GaScLa2C (#123) by RPA@r²SCAN (remark: doubtful: it includes the strain energy of another functional's geometry) => formation energy -0.35 eV/atom
V4CrZrC2 (#38), 1/1 SL by TM (remark: doubtful: it includes the strain energy of another functional's geometry) => formation energy -0.26 eV/atom
Bi2SrHg4 (#166) by LAK (remark: doubtful: it includes the strain energy of another functional's geometry) => formation energy -0.01 eV/atom
CuCo2Ru3 (#156) by MACE-MPA-0 (machine-learned potential) => formation energy 0.15 eV/atom
palladium silicide (#225) by SCAN (remark: doubtful: it includes the strain energy of another functional's geometry) => formation energy -0.70 eV/atom [lab value: Pd2Si (P-62m): formation enthalpy -240 kJ/mol (298 K)]
Al2PdNiTc2Ti2 (#115), 2/2 SL by PET-OMat-S (machine-learned potential) => formation energy -0.59 eV/atom
CdI2-type silicon disulfide by TM (remark: doubtful: it includes the strain energy of another functional's geometry) => formation energy -0.73 eV/atom [lab value: SiS2 (Ibam): formation enthalpy -250 kJ/mol (298 K, thermochemical tables)]
Cd2ScLaCs2S6 (#38), 2/2 SL by PET-OMat-S (machine-learned potential) => formation energy -1.40 eV/atom
Pd4Nb (#87) by HSE06 hybrid DFT (remark: doubtful: it includes the strain energy of another functional's geometry) => formation energy -0.47 eV/atom
GaAlFe2Cr4 (#47), 1/1 SL by SOGGA (remark: doubtful: it includes the strain energy of another functional's geometry) => formation energy -0.11 eV/atom
PbFeNbLi (#216) by r2SCAN meta-GGA => formation energy 0.15 eV/atom
Al3Co4Si (#123) by MACE-MPA-0 (machine-learned potential) => formation energy -0.59 eV/atom
Sr2Ba2SeSTe2 (#6), 2/2 SL by DFT (PBEsol) => formation energy -1.89 eV/atom
ordered AlSe0.5S0.5 (#65), 3/3 SL by DFT (PBEsol) => formation energy -0.66 eV/atom
Sn2Ge2SeSTe2 (#6), 1/1 SL by HSE06 hybrid DFT => formation energy -0.20 eV/atom
Zr6PbCd (#123), 1/1 SL by DFT (PBEsol) => formation energy -0.16 eV/atom
SrHg4As2 (#166) by r2SCAN meta-GGA => formation energy -0.20 eV/atom
Ta3Te (#223) by HSE06 hybrid DFT => formation energy -0.04 eV/atom
Pt5In (Cmmm) by DFT (PBEsol) => formation energy -0.24 eV/atom
SnIrSe (#14) by r²SCAN+SOC => formation energy -0.44 eV/atom
full-Heusler TiFe2Ge (#225) by DFT (PBEsol) => formation energy -0.59 eV/atom
BiRh2SbS2 (#4), 4/4 SL by r2SCAN meta-GGA => formation energy -0.58 eV/atom
AgCs2F5 (#123) by PET-MAD-S 1.6 (machine-learned potential) => formation energy -2.18 eV/atom
AgNi4Hf (#216) by DFT (PBEsol) => formation energy -0.37 eV/atom